Calculated properties

HSE06 gives Mg3ZnSeTe3 (space group Cm, monoclinic) ((100) plane strained biaxially by -0.75%) a computed smallest direct gap of 2.516 eV, an energy relative to the unstrained cell of 0.845 meV/atom and a mean in-plane stress, positive in tension of -0.594 GPa.

MS1 predicts that CsAgHgSe2 (space group I-4m2, tetragonal) has a formation energy of -0.55 eV/atom.

PET-OMAD-S (machine-learned potential) predicts that NbRhIr2 (space group P4/mmm) has a shear modulus (Hill average) of 174.3 GPa, a Young's modulus (Hill average) of 432.1 GPa, an elastic constant C11 of 454.9 GPa, an elastic constant C12 of 187.4 GPa, an elastic constant C13 of 189.1 GPa and an elastic constant C33 of 446.3 GPa.

PBEsol+D3(BJ) predicts that Bi2O2BrI (space group P4mm, tetragonal) (remark: doubtful: it relaxed to a cell whose proportions differ from the given one's by over 8%; without LO-TO splitting) has a highest zone-center phonon frequency of 441 cm-1.

HSEsol predicts that CrPdFe4 (space group F-43m, cubic) has a net magnetic moment of 2.71 μB/atom.

PBEsol predicts that CaMgSn2O6 (space group Imm2, orthorhombic) has a shear modulus (Hill average) of 70.28 GPa, a Young's modulus (Hill average) of 184.5 GPa, a highest zone-centre vibration of the computed cell of 717.0 cm⁻¹, a Poisson's ratio (Hill average) of 0.313, a longitudinal speed of sound in a polycrystal of 6.835 km/s and a transverse speed of sound in a polycrystal of 3.568 km/s.

OFR2 gives MnSi4 (space group Im-3m) a formation energy of 0.12 eV/atom.

HSE06 gives MgO2 (space group Cmcm) a formation energy of -1.46 eV/atom. Experimentally, MgO2 (Pa-3) has a formation enthalpy of -148.9 kcal/mol (298 K).

r2SCAN predicts that YCuTe2 (space group P2/m, monoclinic) has a lowest optical phonon at the zone centre (negative if imaginary) of 54.89 cm⁻¹, a mean lattice thermal conductivity at 300 K of 2.043 W/(m K) and a mean lattice thermal conductivity at 300 K with a single isotope of each element of 2.050 W/(m K).

PBEsol predicts that NaCaLaF6 (space group P3) (-3% biaxial strain in the (0001) plane) has a static dielectric constant of 9.7.

AM05 predicts that PbNbO3 (space group Pm-3m, cubic) has a density of states within about 0.2 eV of the Fermi level of 0.398 states/eV per atom.

PET-OMat-S (machine-learned potential) predicts that Rb2PbSb2 (space group Ibam) has a formation energy of -0.25 eV/atom.

rev-vdW-DF2 predicts that COS (space group R3m, rhombohedral) has a lowest optical phonon at the zone centre (negative if imaginary) of 104.0 cm⁻¹.

r2SCAN+rVV10 gives Sc3CuAl2 (space group P4/mmm, tetragonal) a volume of 18.4 Å³/atom.

MVS predicts that Cr5Pt (space group Cmmm, orthorhombic) (remark: doubtful) has a net magnetic moment of 0.66 μB/atom.

r2SCAN+D3(BJ) gives Ca3Sc2O6 (space group I4/mmm, tetragonal) (remark: without LO-TO splitting) a highest zone-center phonon frequency of 728 cm-1.

DSH predicts that Li6PO5I (space group F-43m, cubic) (lattice parameters set to Li6PO5Br values) has a computed smallest direct gap of 8.857 eV.

M05-2X gives PbCd5Se6 (space group R3, rhombohedral) a computed smallest direct gap of 4.304 eV.

PBEsol predicts that Hf2ZrTiO8 (space group Cmm2, orthorhombic) ((001) plane strained biaxially by -2.4%) has an energy relative to the unstrained cell of 16.27 meV/atom and a mean in-plane stress, positive in tension of -9.291 GPa.

LDA gives V2CuRuNi2Ga2 (space group C222, orthorhombic) a density of states within about 0.2 eV of the Fermi level of 0.869 states/eV per atom.

evGW0@r2SCAN predicts that SrCaAuP (space group F-43m, cubic) has a computed band gap of 1.01 eV.

SOGGA11 gives Ca2RhNiZn (space group Cm, monoclinic) a density of states within about 0.4 eV of the Fermi level of 0.667 states/eV per atom.

r2SCAN gives MgGa2Se2Te2 (space group P1, triclinic) a lattice constant a of 5.965 Å, a lattice constant b of 6.034 Å, a lattice constant c of 6.982 Å, a density of 4.697 g/cm³ and a mean distance to the nearest neighbour of 2.511 Å.

MACE-MPA-0+D3(BJ) (machine-learned potential) predicts that CsPdO6I (space group P312, trigonal) has a formation energy of -0.89 eV/atom.

r2SCAN predicts that Mg4InGaP2N8 (space group Pm, monoclinic) (remark: doubtful) has a hole mass (harmonic mean over directions) of 1.714 m_e.

PBEsol predicts that Ir2B (space group P63/mmc) has a phonon-limited resistivity at 300 K of 11.2 μΩ cm.

LDA gives KMg2Cd2P3 (space group R-3m, rhombohedral) (lattice parameters set to KMg2Cd2As3 values) a computed band gap of 0.44 eV.

LDA predicts that TaWCN (space group Pmm2) has a volume of 10.3 Å³/atom.

PET-MAD-S 1.6+D3(BJ) (machine-learned potential) gives MgZn5O6 (space group P31m, trigonal) a bulk modulus of 146 GPa.

r2SCAN gives Mg6HgS6Se (space group R3m, rhombohedral) a formation energy of -1.43 eV/atom.

HSE06 predicts that Y3AuNiCuAl3 (space group P-6, hexagonal) (remark: doubtful: it includes the strain energy of another functional's geometry) has a formation energy of -0.68 eV/atom.

r2SCAN predicts that delafossite ScCuO2 (space group R-3m, rhombohedral) ((11-20) plane strained biaxially by +0.5%) has a computed smallest direct gap of 2.460 eV. Measurements on unstrained ScCuO2 (3-layer polytype, R-3m) find an optical gap of 3.88 eV (powder, UV-vis absorption spectra).